Calculated properties

r²SCAN gives In2Te (P-3m1) (remark: doubtful) a density of states within about 0.4 eV of the Fermi level of 0.265 states/eV per atom.

HSE06+D3 gives a 2D sheet of Li2PdBr6 (P-31m) (1L) a theoretical band gap of 2.32 eV.

LDA gives neutral Au on the Al site (Au_Al) in V4AuAlC2 (P-6m2) (32-atom supercell, referenced to the pure elements) (remark: doubtful: it includes the strain energy of another functional's geometry) a formation energy of 0.14 eV.

LDA predicts that cubic Laves phase LaAl2 (Fd-3m) has a density of states within about 0.4 eV of the Fermi level of 0.645 states/eV per atom.

LDA predicts that the (101) surface plane of Ba3Mg2 (P4/mmm) (film thickness 8.4 Å) has a work function of 1.36 eV.

r²SCAN gives Fe at the Zn position (Fe_Zn) in pyrite-type zinc peroxide (12.5% Fe doping) a net spin moment of the cell of 4 μB and a largest spin moment on one atom of 3.592 μB.

AM05 gives the (101) surface plane of NiAu4 (I4/m) (film thickness 10.0 Å) a work function of 4.96 eV.

HSE06 predicts that Li at the Bi position (Li_Bi) in rhombohedral Ba2BiTaO6 (1/4 substitution) has a theoretical widest gap near the Fermi level of 2.940 eV and a theoretical gap between filled and empty levels of 0.000 eV. As measured, Ba2BiTaO6 (R-3) has a band gap of 3.2 eV (film, 40 nm, optical absorption).

r²SCAN gives Zn at the Al position (Zn_Al) (site 3 of 3) in SrAl12 (C2/m) (1/24 substitution) a lattice constant a of 10.73 Å, a lattice constant b of 9.372 Å, a lattice constant c of 5.365 Å, a mean distance from the doped site to its 10 nearest neighbours of 2.844 Å and a change in volume per atom of -0.425 %.

PBEsol gives D022 MoNi3 an elastic Debye temperature of 488.6 K.

r²SCAN predicts that the (0001) surface plane of Fe2Al (P-3m1) (film thickness 12.7 Å) has a density of states within about 0.2 eV of the Fermi level of 0.591 states/eV per atom, a spin polarisation near the Fermi level of -34.38 %, a largest spin moment on one atom of 2.775 μB and an orbital moment of the most magnetic element of 0.045 μB.

HSE06 predicts that the (100) surface of CsNa2TaS4 (I-42m) (3.6 Å film) has an ionization energy of 6.15 eV.